Calculated properties

zirconium nitride (ZrN) [P63/mmc, No. 194] / GGA-PBEsol / formation energy: -1.60 eV/atom; vs expt.: ZrN (Fm-3m): formation enthalpy -365.3 kJ/mol (298 K, NIST-JANAF thermochemical tables)